## alpha-hafnium, (10$\bar{1}$0)-oriented surface, 16.6 Å thick film
GGA-PBE results
workfunction: 3.90 eV
observed: Hf (P63/mmc): work function 3.53 eV (Richardson plot, bulk metal, thermionic emission)

## Al$_8$C$_3$SiGe$_2$ (Cm)
GGA-PBE results
average distance d$_{avg}$ from Si to the 4 nearest atoms: 2.502 Å
average distance d$_{avg}$ from Ge to the 4 nearest atoms: 2.584 Å

## Ba$_7$Ga$_4$As$_9$ (Pmmn), germanium substituting for arsenic (site 5 of 5), 1 out of 18
r²SCAN results
remark: doubtful
DOS near E$_F$ (about ±0.4 eV): 0.145 states/eV per atom

## AuCu4 (R-3m), (10-11) surface, 4.6 Å film
DFT-LDA results
workfunction: 5.04 eV

## Ge7Si9 (P3m1), As substituting for Ge (site 3 of 7), 4.76% As
GFN1-xTB (tight binding) results
theoretical energy of the lowest unoccupied state relative to the highest occupied state: 0.000 eV

## Mg$_3$MnO$_4$ (Pm$\bar{3}$m), copper substituting for manganese, 1 out of 4
GGA-PBEsol results
total spin moment m$_s$ of the cell: 3.999 μ_B
max. atomic spin moment m$_s$: 4.226 μ_B

## Al$_5$P$_3$As$_2$ (Imm2)
PET-OMat-S (machine-learned potential) results
isotropic shear modulus μ (Hill approximation): 43.56 GPa
VRH Young's modulus: 109.6 GPa
ν$_{VRH}$: 0.259
Vickers hardness (empirical model): 6.577 GPa
longitudinal acoustic velocity (polycrystalline average): 6.832 km s⁻¹
isotropic aggregate V$_S$: 3.898 km s⁻¹

## thortveitite-type magnesium pyroarsenate, (110)-oriented surface, 15.5 Å thick film
r²SCAN results
remark: doubtful: it includes the strain energy of another functional's geometry
surface energy γ: 0.66 J m-2

## CdHg$_2$ZnS$_4$ (Cm), (010)-oriented surface, 10.3 Å thick film
Stillinger-Weber (force field) results
surface energy γ: 0.82 J m-2

## Pd4TeSeS6 (P1)
GGA-PBEsol results
enthalpy of formation: -0.30 eV/atom

## CuPt-ordered In$_2$PAs, (11$\bar{2}$0)-oriented surface, 8.5 Å thick film
PBE+D3(BJ) results
electron affinity (EA): 3.96 eV

## HInO$_2$ (Pmn2$_1$), (100)-oriented surface, 6.7 Å thick film
HSE06@PBE results
ionization potential: 8.05 eV

## Hf$_3$AlC (Cmcm)
GGA-PBE results
DOS near E$_F$ (about ±0.4 eV): 0.554 states/eV per atom

## TiPtSi (Pnma), (010)-oriented surface, 7.6 Å thick film
CHGNet 0.3.0+D3(BJ) (machine-learned potential) results
surface energy γ: 1.63 J m-2

## Sc$_3$InN$_4$ (R$\bar{3}$m), carbon substituting for nitrogen (next to 3 In and 3 Sc), 6.25% C-doped
GGA-PBEsol results
a-axis length: 3.209 Å
unit cell dimension c: 31.11 Å
average distance from the impurity site to the 6 nearest atoms: 2.264 Å
relative change in mean atomic volume: 0.692 %

## tetragonal BaFe2As2 (I4/mmm), (101) surface, 11.4 Å film
r2SCAN+rVV10 results
remark: doubtful
DOS near E$_F$ (about ±0.2 eV): 1.007 states/eV per atom

## ZnZr2NiIn (Cmmm)
WC results
DOS near E$_F$ (about ±0.4 eV): 0.652 states/eV per atom

## Ta2O5 (Cmmm), (010) surface, 19.7 Å film
WC results
ionization potential: 5.67 eV

## W$_2$Mo$_5$ (R$\bar{3}$m), (0001)-oriented surface, 6.3 Å thick film
GGA-PBE results
workfunction: 3.91 eV

## MgCdTe$_2$ (R3m), (11$\bar{2}$0)-oriented surface, 11.4 Å thick film
HSE06@PBE results
electron affinity (EA): 3.48 eV

## WMoS$_4$ (Pmma)
DFT-LDA results
theoretical E$_g$ (direct): 1.430 eV
observed: Mo0.5W0.5S2 (alloy, 2H, P63/mmc): smallest direct gap 1.94 eV (80 K, reflectance spectroscopy)

## In2S3 (Cm)
r2SCANh results
theoretical E$_{gap}$: 1.83 eV
observed: In2S3 (β, I41/amd): band gap 2.1 eV (indirect)

## WMoSTe$_3$ (P3m1), bismuth substituting for molybdenum, 1 out of 4
rVV10 results
total spin moment m$_s$ of the cell: 1.048 μ_B
max. atomic spin moment m$_s$: 0.104 μ_B

## TaMoS2Se2 (P-6m2), Fe substituting for Mo, under -3% of biaxial strain in the (0001) plane (on the ordered crystal's own axes), 1 in 4
PW91 results
DOS near E$_F$ (about ±0.4 eV): 0.622 states/eV per atom
spin polarisation of the electronic states near the Fermi level: 10.57 %
total spin moment m$_s$ of the cell: 1.415 μ_B
max. atomic spin moment m$_s$: 1.401 μ_B